Calculated properties

| crystal | symmetry | system | functional | remark | calculated band gap [eV] | measured |
|---|---|---|---|---|---|---|
| Tl2VO4(AsO4) | I-4m2 | - | HSE06 | - | 2.5 | - |
| Al2SnTe | I-42d | - | HSEsol | - | 1.6 | - |
| Si7C7H9 | Cm | - | DD-r2SCANH | - | 4.5 | - |
| alpha-LiUO2(AsO4) | - | - | HSE06 | - | 4.6 | - |
| PbSb2O6-type SrSb2O6 | P-31m | - | HSE06 | - | 4.8 | band gap 5.0 eV (powder, optical) |
| Ta3Co4Zn | Im-3m | - | r²SCAN | - | 0.0 | - |
| Zr3Ta2Ga3C | P63/mcm | - | r²SCAN | - | 0.0 | - |
| Ga2MoO6 | P42/mnm | - | HSE06 | - | 2.0 | - |
| Ni2GaSi | Fm-3m | - | r²SCAN | - | 0.0 | - |
| Co47RuSi23B | Pm | - | r²SCAN | - | 0.0 | - |
| Lu2O2Te | Pnma | - | HSE06 | - | 2.8 | - |
| Bi2Te3 | C2/m | - | HSE06 | - | 0.5 | Bi2Te3 (phase not stated): band gap 0.15 eV (approximate value) |
| MnAlReO7 | P-3 | - | r2SCAN+U+rVV10 | - | 2.5 | - |
| Zn2(NH3)Se2 | Pmn21 | - | G0W0 with spin-orbit coupling | - | 3.1 | - |
| HgCdSi2As4 | P2221 | - | DD-RSH-CAM with spin-orbit coupling | - | 0.9 | - |
| Na2Mg5Al4P8 | P1 | - | HSE06 | - | 2.3 | - |
| GaSb2 | R3m | - | HSE06 | - | 0.2 | - |
| Tl2Pb4La4Ti5O21 | P4/m | - | HSE06 | - | 2.3 | - |
| Ru2MnIn | Fm-3m | - | r²SCAN | - | 0.0 | - |
| Mg18GeSe6S13 | P1 | - | evGW0 | - | 3.6 | - |
| K2MgTe2 | Ibam | - | HSE06 | - | 3.3 | - |
| Ra2ZnTeO6 | P-3m1 | - | DD-r2SCANH with spin-orbit coupling | - | 4.2 | - |
| In2SnO4 | Fd-3m | - | r²SCAN | - | 1.8 | - |
| Te7O6F30 | P-1 | - | HSE06 | - | 4.8 | - |
| CaO | P63/mmc | - | HSE06 | - | 4.6 | CaO (rocksalt, Fm-3m): band gap 6.9 eV |
| DyGaO3 | Fddd | - | HSE06 | 4f levels left out | 4.8 | - |
| Li2MgSnSe4 | P21 | - | HSE06 | - | 2.7 | Li2MgSnSe4 (orthorhombic diamond-like, Pmn21): band gap 2.62 eV (powder, 300 K, UV-vis-NIR diffuse reflectance) |
| Lu3TaV7SiO24 | P1 | - | HSE06 | - | 2.6 | - |
| Co2GaSnGe | P3m1 | - | r²SCAN | - | 0.0 | - |
| BeGeAs2 | Pna21 | - | r2SCAN+rVV10 | - | 0.7 | - |
| Ba3TeS2 | P-3m1 | - | HSE06 | - | 2.3 | - |
| WSeS | P63mc | start: r²SCAN | GW (G₀W₀@r2SCAN) | - | 1.2 | WSeS (P3m1): optical gap 1.84 eV (film, 1 layer, photoluminescence band centre) |